TaTiPd$_2$ (P4mm, No. 99)
functional: vdW-DF3-opt1
E$_{form}$: -0.48 eV per atom

Au$_4$ZnGe$_2$ (P4/mmm, No. 123)
functional: PET-OMat-S (machine-learned potential)
E$_{form}$: 0.01 eV per atom

Y$_2$SiSe (P4/mmm, No. 123)
functional: PET-OMat-S (machine-learned potential)
E$_{form}$: -1.34 eV per atom

NaGeP (R3m, No. 160)
functional: r2SCAN
E$_{form}$: -0.37 eV per atom

B1 cadmium oxide
functional: r2SCAN
E$_{form}$: -1.26 eV per atom
experimental value: formation enthalpy -257 kJ/mol (rock salt, 298.15 K, dissolution calorimetry in 37% HCl)

Mg$_2$Ge$_2$P$_3$Sb (C2, No. 5)
functional: PBEsol
E$_{form}$: -0.21 eV per atom

magnesium thioaluminate (P-42m, No. 111)
functional: MS2
E$_{form}$: -1.33 eV per atom

NaMgAs (F-43m)
functional: PBEsol
E$_{form}$: -0.53 eV per atom

Cd7S2Se3Te2 (R3m)
functional: WC
remark: doubtful: it includes the strain energy of another functional's geometry
E$_{form}$: -0.48 eV per atom

Sr$_8$PtAu (C2/m, No. 12)
functional: HSE06
E$_{form}$: -0.37 eV per atom

Zr3TiBi2P2 (P3m1)
functional: SG4
E$_{form}$: -1.03 eV per atom

Hf$_3$Se$_3$S$_2$Te (P1, No. 1)
functional: r2SCAN
remark: doubtful: it includes the strain energy of another functional's geometry
E$_{form}$: -1.54 eV per atom

InGaBP$_3$ (P6$_3$mc, No. 186)
functional: r2SCAN+rVV10
E$_{form}$: -0.10 eV per atom

TaPt (Cmcm, No. 63)
functional: OFR2
remark: doubtful: it includes the strain energy of another functional's geometry
E$_{form}$: -0.56 eV per atom

BaPtGa$_3$ (I4mm, No. 107)
functional: r2SCAN+D3(BJ)
E$_{form}$: -0.71 eV per atom

Sc$_4$B$_2$SbTe (P-6m2, No. 187)
functional: LDA
remark: doubtful: it includes the strain energy of another functional's geometry
E$_{form}$: -0.55 eV per atom

MnNi$_5$ (P-6m2, No. 187)
functional: PBEsol
E$_{form}$: 0.03 eV per atom

CdSc$_2$SeTe$_3$ (P1, No. 1)
functional: PET-OMat-S (machine-learned potential)
E$_{form}$: -0.90 eV per atom

YCu4Zn2 (I4/mmm)
functional: PBEsol
E$_{form}$: -0.23 eV per atom

Zr4SnGe (Imma)
functional: PBEsol
E$_{form}$: -0.61 eV per atom

Al$_2$NP (R3m, No. 160)
functional: LDA
E$_{form}$: -0.91 eV per atom

MgTaRh$_2$ (P4/mmm, No. 123)
functional: PBEsol
E$_{form}$: -0.53 eV per atom

Lu$_2$S$_2$Te (Immm, No. 71)
functional: HSE06
E$_{form}$: -2.01 eV per atom

MoIr$_3$ (P6$_3$/mmc, No. 194)
functional: r2SCAN
E$_{form}$: -0.35 eV per atom

KNa$_2$AsS$_4$ (I-42m, No. 121)
functional: LDA
E$_{form}$: -0.88 eV per atom

Ti$_3$TaC$_2$As$_2$ (P3m1, No. 156)
functional: HSE06
remark: doubtful: it includes the strain energy of another functional's geometry
E$_{form}$: -0.99 eV per atom

Al$_5$P$_3$Sb$_2$ (Imm2, No. 44)
functional: r2SCAN
E$_{form}$: -0.50 eV per atom

Ba2Pt2RhAuB4 (C222)
functional: PBEsol
E$_{form}$: -0.25 eV per atom

SrPtP (P6$_3$/mmc, No. 194)
functional: HSE06
remark: doubtful: it includes the strain energy of another functional's geometry
E$_{form}$: -1.19 eV per atom

B$_2$Al$_4$Sb$_5$As (P3m1, No. 156)
functional: PET-OMAD-S (machine-learned potential)
E$_{form}$: 0.14 eV per atom

LiSe$_8$ (P-1, No. 2)
functional: PBEsol
remark: doubtful: it includes the strain energy of another functional's geometry
E$_{form}$: -0.04 eV per atom

Sr$_2$PtZn (P4/mmm, No. 123)
functional: PBEsol
E$_{form}$: -0.40 eV per atom